Computed values

DFT (LDA) gives Pt<sub>2</sub>Al<sub>3</sub> [P-3m1] a volume per atom of 15.6 Å3/atom.
DFT-r2SCAN gives ordered In<sub>0.5</sub>Ga<sub>1.5</sub>AsBi [Pmm2] a volume per atom of 28.6 Å3/atom.
PET-OMat-S (machine-learned potential) predicts that Fe<sub>2</sub>PtAlC [P4/mmm] has a volume per atom of 11.9 Å3/atom.
DFT-r2SCAN gives AuIn<sub>2</sub>SnBi [P3m1] a volume per atom of 27.4 Å3/atom.
DFT-PBEsol predicts that Hf<sub>5</sub>N<sub>4</sub> [R-3m] has a volume per atom of 12.6 Å3/atom.
DFT-r2SCAN predicts that Fe<sub>3</sub>Ni<sub>5</sub> [R-3m] (under 7.5 GPa) has a volume per atom of 10.6 Å3/atom.
rev-vdW-DF2 predicts that Li<sub>2</sub>CaGe [Fm-3m] has a volume per atom of 17.7 Å3/atom.
SevenNet-l3i5 (machine-learned potential) gives Au<sub>2</sub>ZnO<sub>4</sub> [Fd-3m] a volume per atom of 13.5 Å3/atom.
MACE-MPA-0+D3(BJ) (machine-learned potential) gives Zn<sub>6</sub>S<sub>2</sub>Te<sub>3</sub>Se [P1] a volume per atom of 24.1 Å3/atom.
DFT-PBEsol gives SrPd<sub>5</sub>Ge<sub>2</sub> [Immm] (under 12 GPa) a volume per atom of 16.1 Å3/atom.
DFT-r2SCAN predicts that HfTa<sub>2</sub>Ge<sub>2</sub> [P4/mbm] (uniaxial strain ε = +2% along [110]) has a volume per atom of 17.2 Å3/atom.
In the lab, SnSb (Fm-3m) shows a volume of 28.79 Å³/atom (diffraction). DFT-HSE06 predicts that rock-salt SnSb [Fm-3m] has a volume per atom of 28.5 Å3/atom.
PET-OMat-S (machine-learned potential) gives CaSb [P63/mmc] (+3% biaxial strain in the (0001) plane) a volume per atom of 33.7 Å3/atom.
PET-MAD-S 1.6 (machine-learned potential) gives Nb<sub>2</sub>GeAs<sub>3</sub> [P-4m2] a volume per atom of 17.4 Å3/atom.
PBEsol+D3 gives RbIBr<sub>2</sub> [R-3m] a volume per atom of 49.2 Å3/atom.
WC gives Co<sub>2</sub>GaGe [Fm-3m] a volume per atom of 11.8 Å3/atom.
DFT-PBEsol predicts that Ga<sub>10</sub>N<sub>8</sub>AsP [C222] has a volume per atom of 13.0 Å3/atom.
DFT-PBEsol gives ordered La<sub>2</sub>GeS<sub>0.5</sub>Se<sub>0.5</sub> [P2/m] a volume per atom of 27.9 Å3/atom.
HISS gives Mo<sub>3</sub>Ru<sub>2</sub>Cu<sub>3</sub> [R32] a volume per atom of 13.7 Å3/atom.
DFT-r2SCAN predicts that CoCu [P-3m1] has a volume per atom of 11.3 Å3/atom.
In experiments on C6H4S4 (P-1) at ambient pressure, the volume is 14.46 Å³/atom (100 K, diffraction). r2SCAN+D3(BJ) predicts that beta-tetrathiafulvalene (C<sub>6</sub>H<sub>4</sub>S<sub>4</sub>) (under 4.5 GPa) (remark: doubtful: the cell isn't fully relaxed) has a volume per atom of 11.7 Å3/atom.
r2SCAN+D3(BJ) gives ordered Hf<sub>0.5</sub>Zr<sub>0.5</sub>SeTe [P-3m1] (biaxial ε<sub>∥</sub> = -1%, (0001) plane) a volume per atom of 27.7 Å3/atom.
DFT-r2SCAN predicts that ordered In<sub>0.75</sub>Al<sub>0.25</sub>P [Cmmm] has a volume per atom of 19.6 Å3/atom.
DFT-r2SCAN predicts that HfFeMg<sub>4</sub> [F-43m] (remark: not the ground state) has a volume per atom of 20.0 Å3/atom.